YGaAl2N4 (Pm) by MACE-MPA-0 (machine-learned potential) -> formation energy -1.1 eV per atom
PdCu$_7$ (Pmm2, #25) by EAM (force field) (remark: without LO-TO splitting) -> highest zone-center phonon 255 cm⁻¹
TiCo$_2$Ni (P4/mmm, #123), -1.6% biaxial strain in the (100) plane by DFT (PBEsol) -> theoretical band gap 0.0 eV
ordered In$_{0.5}$Ga$_{0.5}$P$_{0.5}$Sb$_{0.5}$ (Pmm2, #25) by r²SCAN+D3(BJ) (remark: doubtful: so small a gap may close between the k-points) -> theoretical band gap 0.0 eV
Hf$_5$C$_2$N$_3$ (I4/mmm, #139) by PET-OMat-S (machine-learned potential) -> shear modulus (Hill average) 160.1 GPa, Young's modulus (Hill average) 393.6 GPa, elastic constant C11 448.9 GPa, elastic constant C12 172.4 GPa, elastic constant C13 108.3 GPa, elastic constant C33 503.7 GPa
calcite-type vanadium(III) borate, spins ferromagnetic by DFT (PBE) -> magnetic moment 0.4 μB per atom; vs observed: VBO3 (R-3c): saturation moment per atom = 0.362 μB (single crystal, static magnetisation)
BeGa (P-6m2), at 8 GPa by DFT-LDA -> density of states within about 0.2 eV of the Fermi level 0.325 states/eV per atom
Sc$_6$CoTe$_2$ (P-62m, #189), -1.5% uniaxial strain along [0001], other dimensions held by DFT-LDA -> theoretical band gap 0.0 eV
ScGaAl$_2$O$_6$ (R3, #146) by MACE-MPA-0+D3(BJ) (machine-learned potential) -> volume 10 Å³ per atom
Y3AlP4 (Pm-3m) by r2SCAN meta-GGA -> volume 22 Å³ per atom
Rh$_2$Au$_2$CTe (P4mm, #99) by PET-OMat-S (machine-learned potential) (remark: doubtful: it includes the strain energy of another functional's geometry) -> formation energy 0.6 eV per atom
CrBiO$_4$ (Cmcm, #63) by r2SCAN meta-GGA -> density of states within about 0.4 eV of the Fermi level 0.255 states/eV per atom, spin polarisation near the Fermi level 82.83 %, largest spin moment on one atom 1.515 μB
ordered MoSe$_{0.5}$Te$_{1.5}$, sheet, +0.5% uniaxial strain in its plane, at right angles to a shortest lattice vector by DFT (PBEsol) (remark: doubtful) -> ionization energy 4.9 eV
Li$_2$Ag$_3$In$_3$ (Cm, #8), +3% biaxial strain in the (001) plane, other dimensions held by PBE+D3(BJ) -> energy relative to the unstrained cell 13.90 meV/atom, mean in-plane stress, positive in tension 3.675 GPa
H$_2$Mg$_2$SiO$_5$ (Imm2, #44), +1% biaxial strain in the (001) plane by SCAN -> electron effective mass 0.47 electron masses
TaSiC$_2$ (P-4m2, #115) by DFT (PBE) -> elastic constant C13 138.1 GPa, elastic constant C33 325.2 GPa, elastic constant C44 68.05 GPa